DFT results

We ran PET-OMat-S (machine-learned potential) on Ni2Pd4Ge2Si (Pm) (remark: without LO-TO splitting) and found that its highest-frequency Γ mode without LO–TO splitting is 339 cm-1.
When W2MoO9 (Cmmm) (under uniaxial strain of +1% in the [100] direction) is calculated with GGA-PBE, the largest Mo–ligand distance in the first coordination shell is 1.914 Å and the mean strain normal to the load axis is -0.135 %.
When Cs2PtI6 (Fm-3m) (+1.6% biaxial strain in the (111) plane) is calculated with HSE06@PBE, the calculated lowest direct bandgap is 1.359 eV. Experiment gives unstrained Cs2PtI6 (Fm-3m) an optical gap of 1.3 eV (powder, UV-vis-NIR with integrating sphere).
We ran GGA-PBEsol on Cd2InVO6 (C2/m) and found that its conduction-band effective mass is 1.05 m0.
When lithium bismuthate (R-3c) (cell parameters taken from LiNbO3) is calculated with SevenNet-0 (machine-learned potential), the isotropic shear modulus μ (Hill approximation) is 53.84 GPa, the isotropic Young's modulus in the Voigt–Reuss–Hill (VRH) scheme is 145.5 GPa, the C11 is 254.2 GPa, the C12 is 143.5 GPa, the C13 is 127.0 GPa and the C33 is 187.7 GPa.
When HfSnSi2O8 (Immm) is calculated with r²SCAN, the formation enthalpy is -2.7 eV per atom.
We ran LDA on boron arsenide (P6_3/mmc) (+3% biaxial (0001) strain at constant perpendicular cell length) (remark: without LO-TO splitting) and found that its highest-frequency Γ mode without LO–TO splitting is 753 cm-1. Experiment gives unstrained BAs (zinc blende, F-43m) a highest zone-centre phonon of 698 cm⁻¹ (single crystal, 294 K, Raman spectroscopy).
When SiGe (P2_1/m) is calculated with GGA-PBEsol (remark: without LO-TO splitting), the highest-frequency Γ mode without LO–TO splitting is 484 cm-1. In experiments on Si0.5Ge0.5 (diamond-type random alloy, Fd-3m), the highest zone-centre phonon is 490 cm⁻¹ (film, 300 K, Raman scattering).
We ran GGA-PBE on IrNi7Si8 (Cm) (external pressure of 6 GPa) and found that its average DOS within approximately ±0.4 eV of the Fermi level is 0.256 states/eV per atom.
When Ta2Nb2AsP3 (Cm) (+2.4% biaxial strain in the (010) plane) is calculated with optB88-vdW, the volume is 17 A^3/atom.
We ran PW91 on wurtzite boron phosphide (P6_3mc) and found that its formation enthalpy is -0.4 eV per atom. In experiments on BP (cubic, F-43m), the formation enthalpy is -27.6 kcal/mol (298 K).
We ran r²SCAN on Ta5VN6 (P-6) (+1% [1-100] uniaxial strain, lateral dimensions fixed) and found that its ⟨d_NN⟩ is 2.075 Å, its shortest center-to-vertex distance in the N coordination polyhedron is 2.035 Å and its largest N–ligand distance in the first coordination shell is 2.171 Å.
We ran MACE-MPA-0 (machine-learned potential) on a 2D sheet of Ga2SeS and found that its average two-dimensional elastic modulus E_2D is 66.86 N/m.
When Ge2BiSbTe5 (P1) is calculated with PET-OMat-S (machine-learned potential), the volume is 33 A^3/atom.
When monoclinic LaTaO4 (P21/c) is calculated with GGA-PBEsol, the shortest center-to-vertex distance in the O coordination polyhedron is 1.925 Å and the largest O–ligand distance in the first coordination shell is 2.038 Å.
We ran WC on BeCd3O4 (I-42m) and found that its conduction-band effective mass is 0.11 m0.
We ran LDA on K2NiF4-type Ca2SiO4 (I4/mmm) (+1% biaxial strain in the (110) plane) and found that its calculated band gap is 4.2 eV.
When 4H-zinc sulphide (ε_biax = -1.6% in the (0001) plane) is calculated with GGA-PBEsol, the min. optical phonon freq. at Γ (imag. as negative) is 47.78 cm-1.
We ran GGA-PBE on fluorite-type cobalt disilicide (+2% [111] uniaxial strain, lateral dimensions fixed) and found that its average DOS within approximately ±0.2 eV of the Fermi level is 0.363 states/eV per atom, its average electron speed at the Fermi level is 7.130 10⁵ m/s, its E_strained − E_unstrained is 4.467 meV atom⁻¹ and its stress along the uniaxial loading direction (positive for tension) is 5.519 GPa.
When Sc2GeSi (Amm2) (ε_biax = +1% in the (001) plane) is calculated with GGA-PBE, the volume is 19 A^3/atom.
We ran GGA-PBEsol on cubic PbZrO3 (Pm-3m) and found that its unit cell dimension a is 4.141 Å, its density ρ is 8.103 g/cm3 and its ⟨d_NN⟩ is 2.242 Å. When it is measured, a = 4.161 Å (cubic perovskite, 520 K) and the density is 7.9826 g/cm³ (cubic perovskite, 520 K, X-ray density from lattice constant).
When InGaP2 (P3m1) (-3% uniaxial strain along [1-100], other dimensions held) is calculated with GGA-PBE, the E_strained − E_unstrained is 8.549 meV atom⁻¹ and the stress along the uniaxial loading direction (positive for tension) is -3.852 GPa.
We ran MACE-MPA-0 (machine-learned potential) on TiNiAl2 (Fm-3m) and found that its polycrystalline P-wave velocity is 6.861 km/s, its aggregate shear-wave velocity V_S is 3.478 km/s and its Debye temperature from elastic wave velocities is 484.3 K.
When ilmenite sodium niobium oxide is calculated with PBE+D3(BJ)-ATM, the volume is 13 A^3/atom. Experimentally, it has a volume of 12.83 Å³/atom (diffraction).